Computed values

With Boltzmann equation in r2SCAN, with Ge's mass set to 118.7, we obtain for InGeTaO6 (P42nm, #102) (temperature: 300, mass of: Ge, mass: 118.7) a Tr(κ_ph)/3 at T = 300 K from the phonon Boltzmann equation at the r2SCAN level, with one atomic species assigned a different mass of 14.43 W m-1 K-1, a largest eigenvalue of κ_lat (r2SCAN, phonon BTE, T = 300 K, one element's mass altered) of 14.47 W m-1 K-1, a r2SCAN BTE phonon thermal conductivity κ_ph in the direction of poorest heat conduction at 300 K, with one element assigned a different mass of 14.34 W m-1 K-1, a ratio of maximum to minimum directional lattice thermal conductivity at 300 K from the Boltzmann transport equation with r2SCAN and an altered atomic mass for one element of 1.01, a mean phonon thermal conductivity of the isotopically pure crystal at 300 K from the Boltzmann transport equation in r2SCAN, with the mass of one element altered of 14.58 W m-1 K-1 and a mean fractional linewidth ⟨Γ/ω⟩ at T = 300 K from the phonon BTE (r2SCAN, one element assigned a different mass) of 1.54 %.
With r2SCAN meta-GGA, we obtain for AlB2-type UB2 (remark: the magnetic order is undecided) a net magnetization of 0.40 Bohr magnetons per atom.
With r2SCAN meta-GGA, we obtain for the (100) surface of orthorhombic MgGeN2 (Pna21) a γ_surf of 1.84 J/m².
With HSE06 hybrid DFT, we obtain for SiSe (Cmc21, #36) a theoretical E_g (direct) of 1.14 eV.
Calculations on Ti4NbC3N2 (R3m, #160) (spin-orbit: if heavy) with isotropic Eliashberg theory in r2SCAN yield a r2SCAN-based isotropic Migdal–Eliashberg critical temperature corrected for spin-orbit interaction where applicable of 7.1 K.
With r2SCAN+rVV10, we obtain for K3Na3Bi2 (P-4m2) a density of 3.93 g/cm3, an E_compound − E_competing phases of 15 meV/atom and an E_coh of 1.93 eV per atom.
Calculations on Fe4AlSi3 (P4/mmm) with r2SCAN meta-GGA yield a density of 6.69 g/cm3, an E_compound − E_competing phases of 1 meV/atom, an E_coh of 4.83 eV per atom and a density of states at the Fermi level of 0.26 per eV per atom.
With r2SCAN+U, we obtain for Ba3WO6 (P-1, #2) a net magnetization of 0.00 Bohr magnetons per atom.
Calculations on ordered Mg0.125Cd0.875Te (F-43m, #216) with r2SCAN+rVV10 yield a low-frequency dielectric constant of 9.9.
Calculations on RbTe2O6 (R-3m, #166) with r2SCAN meta-GGA yield a high-frequency dielectric constant ε_∞ (r2SCAN) of 5.48.
Calculations on V4PtAu5N2 (P-6m2, #187) with r2SCAN meta-GGA yield a density of 14.13 g/cm3, an E_compound − E_competing phases of 36 meV/atom, an E_coh of 4.83 eV per atom and a density of states at the Fermi level of 0.45 per eV per atom.
With r2SCAN+rVV10, we obtain for the (110) facet of PF3·2HF (P1, #1) a γ_surf of 0.11 J/m².
With r2SCAN meta-GGA, we obtain for Li3Mn3Sn2 (Pn-3m) a density of 5.10 g/cm3, an E_compound − E_competing phases of 74 meV/atom, an E_coh of 2.82 eV per atom and a density of states at the Fermi level of 0.33 per eV per atom.
Calculations on the (011) facet of Fe5CoB2 (Pmn21, #31) with r2SCAN meta-GGA yield a γ_surf of 2.58 J/m².
Calculations on Hf4Al4C5 (P-6m2, #187) with r2SCAN meta-GGA yield a shear modulus of 143 GPa and a Young's modulus of 340 GPa.
Calculations on SrMgZnN2 (P3m1, #156) with r2SCAN meta-GGA (remark: without LO-TO splitting) yield a top zone-centre optical mode of 489 cm-1.
Calculations on Sc4Ir7As6 (Im-3m, #229) with r2SCAN meta-GGA yield a shear modulus of 66 GPa and a Young's modulus of 178 GPa.
Calculations on α-Zn3P2 with r2SCAN meta-GGA yield an atomic volume of 18.3 Å³/atom. Experiment gives it a volume of 18.59 Å³/atom (diffraction).
With revTPSS, we obtain for Y2InSi2 (P4/mbm) a net magnetization of 0.00 Bohr magnetons per atom.
With r2SCAN meta-GGA, we obtain for SrHoNiH5 (P21/m, #11) a shear modulus of 38 GPa and a Young's modulus of 96 GPa.
Calculations on AgGaTe2 (I-42d, #122) (temperature: 600, bands: hse06, carriers: holes, doping: 19) with phonons at Γ and the response to a field (r2SCAN) yield a static dielectric constant used in AMSET of 12.3 and an effective polar phonon energy of 22 meV.
With Boltzmann equation in PET-MAD, on a structure that the potential relaxed and DFT didn't, we obtain for Pt3TiO8 (P63mc, #186) (temperature: 300, grain: 50) a mean lattice thermal conductivity κ_L at 300 K (BTE, machine learning potential) of 25.88 W m-1 K-1, a maximum directional lattice thermal conductivity κ_lat at T = 300 K (BTE with MLIP force constants) of 31.31 W m-1 K-1, a lattice thermal conductivity along the least conductive direction at 300 K (BTE, machine-learned potential) of 15.02 W m-1 K-1, a κ_L,max/κ_L,min at 300 K (MLIP, BTE) of 2.08, an average isotopically pure lattice thermal conductivity at 300 K (BTE, machine-learning potential) of 26.28 W m-1 K-1 and a MLIP-BTE average phonon linewidth normalized by frequency at 300 K of 0.71 %.
With r2SCAN+rVV10, we obtain for CsYZnS3 (Cmcm, #63) a density of 3.97 g/cm3, an E_compound − E_competing phases of -15 meV/atom and an E_coh of 4.46 eV per atom.
With Boltzmann equation in PET-MAD, on a structure that the potential relaxed and DFT didn't, we obtain for AlWO4 (C2/m) (temperature: 300, grain: 50) a relative weight of the Wigner coherence term in κ_lat at 300 K (BTE with an ML interatomic potential) of 1.48 %, a relative weight of the four-phonon channel in the scattering of phonons that carry heat, from MLIP-based Boltzmann transport at 300 K of 2.8 %, a phonon mean free path at 50% cumulative lattice thermal conductivity at 300 K (BTE, machine-learning potential) of 62.7 nm, a lattice thermal conductivity along the a axis at 300 K from the Boltzmann transport equation with a machine learning interatomic potential of 24.66 W m-1 K-1, a bb component of the lattice thermal conductivity tensor at 300 K (BTE with MLIP force constants) of 42.45 W m-1 K-1 and a c-axis κ_lat at 300 K from Boltzmann transport with a machine-learned force field of 23.62 W m-1 K-1.
Calculations on Cs4RbTl3Ni8Cr12O48 (R3) (temperature: 300) with Boltzmann equation in r2SCAN+U yield a mean phonon Γ/ω (r2SCAN+U, 300 K) of 6.1 % and a fraction of the lattice thermal conductivity from wave-like tunneling at 300 K in r2SCAN with a Hubbard U correction of 82 %.
With r2SCAN+rVV10, we obtain for chalcopyrite MgSnAs2 (I-42d) (temperature: 300) a phonon thermal conductivity along the c axis at 300 K from r2SCAN Boltzmann transport calculations of 13.47 W m-1 K-1 and a gain in phonon thermal conductivity at 300 K on removing isotope scattering (r2SCAN with a dispersion correction) of 2.0 %.
With r2SCAN meta-GGA, we obtain for Ba2MgNbO6 (Fm-3m, #225) a net magnetization of 0.10 Bohr magnetons per atom.
With HSE06 hybrid DFT, we obtain for HgTe (Pnma, #62) (carriers: electrons) a smallest principal electron effective mass (HSE06) of 0.12 mₑ, a largest principal electron effective mass (HSE06) of 0.91 mₑ, an assured HSE06 electron DOS effective mass of 0.83 mₑ, a HSE06 Fermi surface complexity factor for electrons of 7, an assured electron complexity factor (HSE06) of 7 and a minimum vertical separation between the two lowest conduction bands near the CBM (HSE06) of 0.03 eV.
Calculations on MnAlSi (P4/nmm, #129) with HSE06 hybrid DFT yield a min[E_CB2(k) − E_CB1(k)] for k near the CBM (HSE06, up to 5 eV) of 0.64 eV.
With r2SCAN+rVV10, we obtain for SiTe (R3m, #160) a shear modulus of 39 GPa and a Young's modulus of 89 GPa.
Calculations on the (102) facet of AgZn2AlTe4 (I-42m, #121) with r2SCAN+rVV10 yield a γ_surf of 0.45 J/m².
Calculations on Ga2Te5 (Cmc21, #36) with r2SCAN+rVV10 yield a BTE-calculated LTC along the a axis at 300 K using r2SCAN of 5.87 W m-1 K-1, a lattice contribution to the thermal conductivity along b at 300 K (Boltzmann transport, r2SCAN meta-GGA) of 1.34 W m-1 K-1, a phonon thermal conductivity along the c axis at 300 K from r2SCAN Boltzmann transport calculations of 0.67 W m-1 K-1, a phonon mean-free-path at a normalised accumulated thermal conductivity of 0.5 at 300 K (Peierls–Boltzmann equation, r²SCAN) of 26.2 nm, an isotropic average of the lattice thermal conductivity tensor at 300 K without isotopic disorder (phonon Boltzmann equation, r2SCAN meta-GGA) of 2.67 W m-1 K-1 and a r2SCAN BTE 4ph share of heat-carrying phonon scattering at T = 300 K of 9.2 %.